At the r2SCAN+rVV10 level, Ge3Si6C5 (R3m) (at 2 GPa) shows a V/N of 12.6 Å^3/atom.
At the DFT-PBEsol level, YCo (Cmcm) (on the lattice of YAl) shows an average distance from each atom to its closest neighbor of 2.519 Å and an average Co-site bond length (9 nearest neighbors) of 2.896 Å.
At the r2SCAN+rVV10 level, bismuthinite (Bi<sub>2</sub>S<sub>3</sub>) (Pnma, orthorhombic) (+3% biaxial strain in the (100) plane, other dimensions held) shows an average electron effective mass of 0.41 m_e. Experiment gives Bi2S3 (Pnma) an electron mass of 0.76 m_e (polycrystal, 3.4e+19 carriers per cm³, 295 K).
At the DFT-PBEsol level, tetragonal FeMn<sub>3</sub>Ti<sub>4</sub> (I4/mmm, tetragonal) (+1.6% uniaxial strain along [001]) shows a V/N of 12.7 Å^3/atom.
At the DFT-r2SCAN level, rhombohedral PbRbCl<sub>3</sub> (R-3c, rhombohedral) shows an average electron effective mass of 0.49 m_e.
According to DFT-PBEsol, orthorhombic Sc<sub>2</sub>S<sub>3</sub> (Fddd, orthorhombic) (+2.4% biaxial strain in the (001) plane, other dimensions held) (remark: doubtful) has an average electron effective mass of 0.47 m_e.
According to DFT-r2SCAN, monoclinic Au<sub>6</sub>MnHf (C2/m, monoclinic) (+3.6% uniaxial strain along [010]) has a magnetization M of 0.56 μB/atom.
At the DFT (LDA) level, trigonal CuCoRhIr (P3m1, trigonal) (spins up-up-down-down) shows a magnetization M of 0.00 μB/atom.
According to DFT-HSE06, tetragonal Ag<sub>2</sub>TaHf<sub>5</sub> (P-4m2, tetragonal) (+1.2% uniaxial strain along [001]) has a V/N of 20.4 Å^3/atom.
At the SevenNet-0 (machine-learned potential) level, monoclinic MnCdTe<sub>2</sub> (Cm, monoclinic) (+1% biaxial strain in the (001) plane) shows an energy relative to the unstrained structure of 1.078 meV/atom and a mean biaxial stress (tension positive) of 0.514 GPa.
According to DFT-PBEsol, monoclinic Zn<sub>4</sub>S<sub>2</sub>SeTe (Pm, monoclinic) (-2.4% biaxial strain in the (001) plane) has a V/N of 21.5 Å^3/atom.
At the DFT-r2SCAN level, orthorhombic Fe<sub>2</sub>B<sub>3</sub> (Cmcm, orthorhombic) shows a calculated energy gap of 0.00 eV.
According to DFT-r2SCAN, In3B2SbAs4 (Imm2) (-3.6% uniaxial strain along [100], other dimensions held) (remark: doubtful) has an energy relative to the unstrained structure of 8.994 meV/atom.
According to MS-B86bl, NbV2C (Cmcm) has an electronic density of states near the Fermi level (within about 0.2 eV) of 0.476 states/eV per atom.
At the DFT-PBEsol level, monoclinic VLi<sub>3</sub>O<sub>4</sub> (P2/c, monoclinic) (-3% uniaxial strain along [010], other dimensions held) shows a calculated energy gap of 2.22 eV. Experimentally, unstrained VLi3O4 (Pmn21) has an optical gap of 3.87 eV (single crystal, UV-visible transmission edge).
At the DFT-r2SCAN level, rhombohedral Co<sub>8</sub>VY<sub>3</sub> (R3m, rhombohedral) shows a magnetization M of 1.02 μB/atom.